Simulation summary

Calculations on the (11-20) surface of α-LiGaO2 (R-3m) (5.8 Å film) with HSE06@PBE yield a computed band gap of 4.18 eV. Measurements on bulk LiGaO2 (Pna21) find a band gap of 5.2 eV.
With PBE0@PBE, we obtain for an atomically thin sheet of MoSTe (Cm) (2-layer) an electron affinity of 3.41 eV.
With DFT (PBE), we obtain for ordered CdTe<sub>0.25</sub>Se<sub>0.75</sub> (P-43m) a density of 5.389 g/cm³, a mean distance to the nearest neighbour of 2.717 Å, a lattice constant a of 6.307 Å, a mean distance from Te to its 4 nearest neighbours of 2.821 Å and a mean distance from Se to its 4 nearest neighbours of 2.702 Å.
Calculations on Ge3C (P-4m2) with r2SCAN meta-GGA yield a bulk modulus of 105 GPa.
Calculations on beta-germanium(IV) nitride(0001) (thickness t = 6.2 Å) with DFT (PBEsol) yield a surface energy of 2.08 J/m2.
Calculations on a neutral Mo-on-Hf antisite (Mo<sub>Hf</sub>) in HfMoN<sub>2</sub> (P-6m2) (32 atoms/cell) with DFT (PBEsol) yield a density of states within about 0.4 eV of the Fermi level of 0.452 states/eV per atom.
With r2SCAN meta-GGA, we obtain for Sr<sub>2</sub>PdO<sub>3</sub>(001) (Immm) (thickness t = 12.7 Å) an electron affinity of 2.33 eV.
Calculations on dicopper antimonide (Cu<sub>2</sub>Sb) (P4/nmm) with DFT (PBE) yield a volume of 16.7 Å³/atom. In the lab, it shows a volume of 16.28 Å³/atom (diffraction).
Calculations on an atomically thin sheet of monoclinic HfTiAs₂Br₂ (Pm) (1L) with DFT-LDA (remark: doubtful) yield an electron affinity of 3.70 eV.
Calculations on tetragonal barium tungsten oxide with DFT (PBEsol) yield a density of 6.486 g/cm³, a mean distance to the nearest neighbour of 1.942 Å, a lattice constant a of 5.605 Å, a lattice constant c of 12.55 Å and a mean distance from Ba to its 8 nearest neighbours of 2.736 Å. Measurements on it find a density of 6.4 g/cm³ (tetragonal) and a = 5.614, c = 12.715 Å (tetragonal).
Calculations on In4SnGeSi2O14 (Cm) with SevenNet-l3i5 (machine-learned potential) yield a volume of 13.3 Å³/atom.
With DFT (PBEsol), we obtain for α-AuTi<sub>3</sub> a volume of 16.2 Å³/atom. In the lab, it shows a volume of 17.83 Å³/atom (diffraction).
Calculations on In substituting for Al in GaAlPAs (Pmm2) (1 in 8) with WC (remark: doubtful: it includes the strain energy of another functional's geometry) yield a substitution energy of 0.73 eV.
With HSE06@PBE, we obtain for TaNbO<sub>5</sub>(010) (P2<sub>1</sub>/m) (thickness t = 7.7 Å) an ionization energy of 7.65 eV.
With r2SCAN meta-GGA, we obtain for ordered Si<sub>0.5</sub>Ge<sub>0.5</sub>S<sub>2</sub>O<sub>6</sub> (P-1) a volume of 12.6 Å³/atom.
With vdW-DF-C09, we obtain for Ga<sub>3</sub>Se<sub>2</sub>S (Cm) a computed band gap of 0.98 eV.
With DFT (PBE), we obtain for Ag<sub>2</sub>CuAl(11-20) (P3m1) (thickness t = 8.5 Å) a work function of 4.35 eV.
Calculations on AlBP2 (Pmc21) with SCAN yield a mean electron mass of 0.36 m_e.
With DFT (PBE), we obtain for zinc-blende ZnSe(110) (thickness t = 4.0 Å) an ionization energy of 5.75 eV. In experiments on it, the ionisation energy is 6.82 eV ((110) face).
Calculations on ordered MoSe<sub>0.5</sub>Te<sub>1.5</sub> (Pmm2) with GLLB-SC yield a mean electron mass of 0.62 m_e.
With HSE06 hybrid DFT, we obtain for an atomically thin sheet of lead(II) selenide (PbSe) (remark: doubtful) an ionization energy of 6.93 eV.
With PET-OMat-S+D3(BJ) (machine-learned potential), we obtain for tetragonal cuprous mercuric iodide an energy of formation of -0.42 eV/atom.
Calculations on SnGe4Si (Imm2) with DFT (PBEsol) yield a computed gap between filled and empty levels of 0.000 eV.
With r2SCAN meta-GGA, we obtain for Ir<sub>2</sub>NiSi<sub>6</sub>(100) (I4/mmm) (thickness t = 5.9 Å) (remark: doubtful: it includes the strain energy of another functional's geometry) a surface energy of 1.49 J/m2.